Calculated properties

compound  symmetry  case  method  remark  result  experimental value
rock-salt TiN  Fm-3m  under biaxial strain of +1.5% in the (001) plane, other dimensions fixed  r2SCAN  -  phonon-limited basal-plane resistivity at 300 K 21.50 uOhm cm; phonon resistivity ρ<sub>ph</sub> parallel to c at T = 300 K 17.55 uOhm cm; electron-phonon coupling strength λ 0.848; electronic mean free path ℓ at 300 K 3.196 nm  unstrained TiN (Fm-3m): resistivity 22 μΩ cm (298 K); unstrained TiN (rock-salt, Fm-3m): resistivity 25 μΩ cm
B1 KF  -  biaxially strained by -1.6% in the (111) plane  HSE06+BSE  -  exciton binding energy (lowest direct state) 1.657 eV; E<sub>opt</sub> (first bright exciton) 6.515 eV; index of refraction at 589 nm (excitons included) 1.483  unstrained KF (Fm-3m): exciton binding energy 900 meV (Frenkel exciton); unstrained KF (cubic, Fm-3m): refractive index 1.38 (single crystal, at 300 nm, 298 K)
orthorhombic HfZr<sub>3</sub>O<sub>8</sub>  C222  at the lattice parameters of HfTi<sub>3</sub>O<sub>8</sub>  ωB97X  -  computed direct gap E<sub>g</sub>,dir 11.18 eV  -
trigonal Ga<sub>4</sub>N<sub>2</sub>PAs  P3m1  -  WC  doubtful: it includes the strain energy of another functional's geometry  formation energy -0.14 eV/atom  -
tetragonal YGaN<sub>2</sub>  P-4m2  -  PET-OMAD-S (machine-learned potential)  -  wavenumber of the lowest-lying optical phonon at the Brillouin zone centre (negative if imaginary) 161.0 cm-1  -
monoclinic KAsF<sub>4</sub>  C2  -  r2SCAN  -  static ε<sub>r</sub> 6.2  -
hexagonal MoB<sub>4</sub>  P6<sub>3</sub>/mmc  -  r2SCAN  -  phonon-limited basal-plane resistivity at 300 K 26.04 uOhm cm; phonon resistivity ρ<sub>ph</sub> parallel to c at T = 300 K 4.049 uOhm cm; electron-phonon coupling strength λ 0.204; electronic mean free path ℓ at 300 K 26.53 nm  -
ZnCd3SSe2Te  P1  -  r2SCAN  -  longitudinal wave speed c<sub>L</sub> in a polycrystal 3.784 km/s; S-wave velocity of the polycrystalline material 1.827 km/s; θ<sub>D</sub> from elastic constants 202.0 K  -
HfSnPtSe6  R3  at 4.5 GPa  r²SCAN+rVV10  -  computed band gap E<sub>g</sub> 0.39 eV  -
monoclinic Pd<sub>7</sub>PtB<sub>4</sub>  Cm  -  LDA  -  computed band gap E<sub>g</sub> 0.00 eV  -
rutile SnO<sub>2</sub>  P4<sub>2</sub>/mnm  under +2.4% shear between [001] and [110]  HSE06  -  mean NN distance 2.052 Å; shortest center-to-vertex distance in the Sn coordination polyhedron 2.046 Å; longest Sn–X distance (X = first-shell neighbor) 2.074 Å  -
tetragonal AuB  P4/nmm  -  r2SCAN  -  basal-plane ρλ 14.55 10⁻¹⁶ Ω m²; ρ<sub>0λ</sub> along c 7.968 10⁻¹⁶ Ω m²  -
ZnHfO3  Pnma  -  HSE06  -  computed band gap E<sub>g</sub> 4.72 eV  -
Fr2MnI2Cl4  I4/mmm  -1% biaxial strain in the (001) plane  HSEsol  -  highest spin magnetic moment among all atomic sites 3.388 μB; total energy per atom referenced to zero strain 0.280 meV/atom; mean in-plane stress σ<sub>∥</sub> (positive = tensile) 0.170 GPa  -
monoclinic MgRuSi<sub>2</sub>O<sub>6</sub>  C2/m  -  HSE03  -  computed direct gap E<sub>g</sub>,dir 2.778 eV; direction-averaged hole mass m<sub>h</sub> (harmonic mean) 2.348 m_0  -
tetragonal LaSc<sub>4</sub>  I4/mmm  -  AM05  -  density of states within about 0.2 eV of the Fermi energy 1.872 states/eV per atom  -
Au3VS2Te2  Cmm2  -  PET-MAD-S 1.6 (machine-learned potential)  -  mean atomic volume 26.9 Å³/atom  -
monoclinic Sc<sub>4</sub>SSe<sub>5</sub>  C2/m  -  PET-MAD-S 1.6 (machine-learned potential)  -  mean atomic volume 23.7 Å³/atom  -
CaIn2O4  Cmcm  -  PET-OMAD-S (machine-learned potential)  without LO-TO splitting  top zone-centre optical mode 606 cm-1  -
hexagonal LaSiGe  P6/mmm  -  vdW-DF-C09  doubtful: it includes the strain energy of another functional's geometry  formation energy -0.66 eV/atom  -
trigonal NiCu<sub>3</sub>Ag<sub>2</sub>  P-3m1  -  vdW-DF-cx  without LO-TO splitting  top zone-centre optical mode 293 cm-1  -
chalcopyrite MgSiN<sub>2</sub>  -  -  HSE06  -  computed band gap E<sub>g</sub> 4.75 eV  MgSiN2 (wurtzite-type superstructure, orthorhombic, Pna21): band gap 5.6 eV (powder, X-ray absorption and emission spectroscopy)
hexagonal Zr<sub>3</sub>CuPd<sub>2</sub>Al<sub>3</sub>  P-62m  -  LAK  -  density of states within about 0.2 eV of the Fermi energy 0.450 states/eV per atom  -
tetragonal Li<sub>2</sub>Cu<sub>2</sub>TiS<sub>4</sub>  I-42m  -  HISS  -  mean atomic volume 19.1 Å³/atom  -